Calculated properties

compound & symmetry & case & functional & V/N [Å³ per atom] & lab value \\
\hline
tetragonal MoZr2Ge2 & P4/mbm & biaxially strained by +2% in the (100) plane & MACE-MPA-0 (machine-learned potential) & 18.2 & - \\
trigonal TiP2O6F2 & P-3 & under 0.5 GPa & HSE06+D3 & 12.8 & - \\
trigonal Sn3Ta2Se10 & P-3m1 & - & r2SCAN+D3(BJ) & 24.6 & - \\
rhombohedral In2SrO4 & R-3m & - & rev-vdW-DF2 & 16.1 & In2SrO4 (Pnma): volume 13.10 Å³/atom (diffraction) \\
TaRuCoAl9 & R3 & - & PBEsol & 14.8 & - \\
CrSn4C5 & P3m1 & - & PET-OMat-S (machine-learned potential) & 15.4 & - \\
orthorhombic Bi2S2Se & Immm & - & MS-B86bl & 30.6 & - \\
tetragonal Cu2LiMg3 & P4/mmm & - & PET-OMat-S (machine-learned potential) & 16.8 & - \\